Computed values

HSE06@PBE gives a two-dimensional (2D) nanosheet of sodium tetrachlorobismuthate (in-plane strain: +4%, biaxial) a calculated E$_{g}$ (direct) of 3.842 eV.
DFT-PBEsol predicts that orthorhombic WZrS$_{4}$ in P222$_{1}$ (remark: doubtful: it includes the strain energy of another functional's geometry) has a ΔE relative to the I$\bar{4}$ configuration of -25.83 meV per atom.
DFT-PBEsol gives tetragonal lead titanium oxide a calculated density of 7.999 g/cm^3, a mean nearest-neighbor separation of 1.999 Å and a cell parameter a of 3.875 Å. In the lab, it shows a density of 7.82 g/cm³ (macedonite, tetragonal perovskite) and a = 3.901, c = 4.15 Å (300 K, synchrotron powder XRD).
DFT (LDA) gives tetragonal CuSnO$_{2}$ in P4mm a mean atomic volume of 14.7 Å³/atom.
DFT-PBEsol gives monoclinic In$_{3}$Al$_{3}$P$_{4}$As$_{2}$ in Cm ((010) plane strained biaxially by +0.8%) an electron effective mass of 0.11 m0.
DFT-PBEsol gives 15R-zinc(II) sulfide (uniaxial strain ∥ [11$\bar{2}$0]: -1.2%) an average strain perpendicular to the loading direction of 0.355 %.
PET-MAD-S 1.6 (machine-learned potential) gives orthorhombic ordered Ga$_{0.25}$Al$_{0.75}$As in Amm2 a formation energy from the elements of -0.57 eV/atom.
GW (G0W0@LDA) predicts that trigonal HfPI in P3m1 has a calculated E$_{g}$ (direct) of 2.730 eV.
HSE06@PBE gives orthorhombic ordered Sn$_{0.75}$Ge$_{0.25}$O$_{2}$ in Immm (+0.75% [010]/[100] shear strain) a calculated E$_{g}$ (direct) of 2.428 eV.
DFT-PBE gives orthorhombic Pd$_{3}$Nb$_{2}$S$_{8}$ in Pbam a hole effective mass m$_{h}$* harmonically averaged over directions of 0.834 m0.
DFT-HSE06 gives ZnTiCO in R3m a calculated electronic band gap of 0.91 eV.
GW (G0W0@PBE) gives cubic ordered GaAs$_{0.75}$P$_{0.25}$ in P$\bar{4}$3m a calculated electronic band gap of 1.22 eV. Experimentally, GaAs0.75P0.25 (alloy, F-43m) has a band gap of 1.72 eV (film, photoluminescence).
DFT-PBE gives tetragonal ordered Sc$_{0.5}$Ga$_{0.5}$N in P4/mmm a formation energy from the elements of -0.87 eV/atom.
DFT-r2SCAN predicts that cubic strontium molybdenum trioxide in Pm$\bar{3}$m has a lowest zone-centre optic mode frequency (negative when imaginary) of 115.3 cm^-1.
MACE-MPA-0 (machine-learned potential) predicts that monoclinic CaSeS in Cc (remark: without LO-TO splitting) has a highest optical phonon frequency at Γ of 275 cm^-1.
GFN1-xTB (tight binding) gives orthorhombic ordered In$_{0.5}$Ga$_{0.25}$Al$_{0.25}$N in Aem2 a mean atomic volume of 14.7 Å³/atom.
DFT-PBE predicts that orthorhombic LaFe$_{3}$In$_{6}$ in Pmmn has a formation energy from the elements of -0.05 eV/atom.
MACE-MPA-0 (machine-learned potential) predicts that GaVC2 in R3m has an isotropic shear modulus μ (Hill approximation) of 59.88 GPa, an E$_{VRH}$ of 160.0 GPa, an elastic constant C$_{11}$ of 271.4 GPa, an elastic constant C$_{12}$ of 126.1 GPa, an elastic constant C$_{13}$ of 98.51 GPa and an elastic constant C$_{33}$ of 278.2 GPa.
PET-OMAD-S (machine-learned potential) predicts that monoclinic ordered Ba$_{0.5}$Sr$_{0.5}$TiO$_{3}$ in Pm has a mean atomic volume of 12.3 Å³/atom.
PET-MAD-S 1.6 (machine-learned potential) gives a two-dimensional (2D) nanosheet of BiIn$_{3}$Se$_{2}$Te$_{4}$ a lowest zone-centre optic mode frequency (negative when imaginary) of -60.79 cm^-1.
EAM (force field) predicts that Pt2CuAl in P4/mmm (remark: doubtful: it relaxed to a cell whose proportions differ from the given one's by over 8%) has a mean atomic volume of 14.0 Å³/atom.
PET-OMat-S (machine-learned potential) predicts that hexagonal NbCr$_{4}$MoC$_{6}$ in P$\bar{6}$m2 has a lowest zone-centre optic mode frequency (negative when imaginary) of 111.4 cm^-1.
DFT-PBEsol gives tetragonal V$_{3}$Fe$_{3}$Co$_{2}$ in P$\bar{4}$m2 a total magnetic moment per atom of 1.02 Bohr magnetons per atom.
PET-OMat-S+D3(BJ) (machine-learned potential) gives trigonal ordered Mg$_{0.5}$Zn$_{0.5}$O in P3m1 ((0001) plane strained biaxially by +1%) a strain energy per atom of 1.298 meV per atom and an average in-plane stress (tensile positive) of 1.721 GPa.